When intermetallic SrAgGa3 (I4mm) is calculated with PBEsol, the E_f is -0.40 eV/atom.

We ran r2SCAN on Sr2GeS3 (C2/c) and found that its E_f is -1.68 eV/atom.

We ran HSE06 on intermetallic ZnNi5 (Cmmm) (remark: doubtful: it includes the strain energy of another functional's geometry) and found that its E_f is -0.10 eV/atom.

When Ti2H3Br3 (Amm2) is calculated with HSE06+D3(BJ) (remark: doubtful: it includes the strain energy of another functional's geometry), the E_f is -0.70 eV/atom.

When CdI2-type SnSe2 is calculated with LDA (remark: doubtful: it relaxed to a cell whose proportions differ from the given one's by over 8%), the E_f is -0.35 eV/atom. As measured, SnSe2 (P-3m1) has a formation enthalpy of -124.7 kJ/mol, or -0.4308 eV/atom (298 K).

When the hafnium titanium cobalt antimonide Hf3Ti3CoSb2 (P-62m) is calculated with PBEsol, the E_f is -0.47 eV/atom.

We ran PET-MAD-S 1.6 (machine-learned potential) on Sn3S4Te2 (P3m1) (remark: doubtful: it includes the strain energy of another functional's geometry) and found that its E_f is -0.32 eV/atom.

When VPt2SSe5 (P3m1) is calculated with mBEEF (remark: doubtful: it includes the strain energy of another functional's geometry), the E_f is -0.47 eV/atom.

When Ta5Mn4Fe (P4/mmm) is calculated with PET-OMat-S (machine-learned potential), the E_f is -0.27 eV/atom.

We ran MS1 on the potassium iron fluoride KFeF6 (R-3) and found that its E_f is -2.14 eV/atom.

We ran MACE-MPA-0 (machine-learned potential) on SbS (P-3m1) (remark: doubtful: it includes the strain energy of another functional's geometry) and found that its E_f is -0.16 eV/atom.

When PbZn2SeTe2 (P3m1) is calculated with SevenNet-0 (machine-learned potential), the E_f is -0.46 eV/atom.

We ran r2SCAN on Ge2TiCl7F (Cm) (remark: doubtful: it includes the strain energy of another functional's geometry) and found that its E_f is -1.47 eV/atom.

We ran optPBE-vdW on the strontium zinc bismuth hydride SrZnBiH (P3m1) and found that its E_f is -0.54 eV/atom.

When intermetallic SrCu (I4/mmm) is calculated with vdW-DF-cx, the E_f is 0.14 eV/atom.

We ran PBEsol on GePb5C2 (Pm) and found that its E_f is 0.60 eV/atom.

When IrBr2I2 (Cmmm) is calculated with rev-vdW-DF2, the E_f is -0.46 eV/atom.

When the yttrium scandium germanide YSc2Ge4 (Immm) is calculated with rev-vdW-DF2 (remark: doubtful: it includes the strain energy of another functional's geometry), the E_f is -0.73 eV/atom.

When CoCuAs (F-43m) is calculated with WC, the E_f is 0.06 eV/atom.

We ran LDA on intermetallic LiNi2Al (P4/mmm) and found that its E_f is -0.36 eV/atom.

We ran rVV10 on Cu2SnS2Te (Imm2) (remark: doubtful: it includes the strain energy of another functional's geometry) and found that its E_f is -0.29 eV/atom.

We ran BEEF-vdW on SrB2PtO6 (R-3) and found that its E_f is -2.08 eV/atom.

We ran r²SCAN+rVV10 on WO2 (Fm-3m) (remark: doubtful: it includes the strain energy of another functional's geometry) and found that its E_f is -1.61 eV/atom. In experiments on WO2 (P21/c), the formation enthalpy is -589.6 kJ/mol (298 K, Kubaschewski thermochemical tables).

We ran r2SCAN on intermetallic CrIr3 (Pm-3m) and found that its E_f is -0.24 eV/atom.

We ran r²SCAN+D3(BJ) on Sc2OS2 (P4/nmm) and found that its E_f is -2.74 eV/atom.

We ran r2SCAN on K2Li2CuPdS4 (Cm) and found that its E_f is -0.97 eV/atom.

We ran HSE06 on the cesium lead silicide Cs2PbSi (Cmcm) (remark: doubtful: it includes the strain energy of another functional's geometry) and found that its E_f is 0.19 eV/atom.

We ran PET-OMat-S (machine-learned potential) on intermetallic TiAl5TaRe2 (Cm) and found that its E_f is -0.24 eV/atom.

When Co3FeAl4 (P4/mmm) is calculated with r2SCAN (remark: doubtful: it includes the strain energy of another functional's geometry), the E_f is -0.44 eV/atom.

When intermetallic Rh3CoCu6Al2 (Cm) is calculated with r²SCAN+rVV10 (remark: doubtful: it includes the strain energy of another functional's geometry), the E_f is -0.25 eV/atom.

When TeSO4 (C2/c) is calculated with rev-vdW-DF2, the E_f is -1.11 eV/atom.

When the lithium chromium selenide LiCrSe2 (R-3m) is calculated with PET-OMat-S (machine-learned potential), the E_f is -0.83 eV/atom.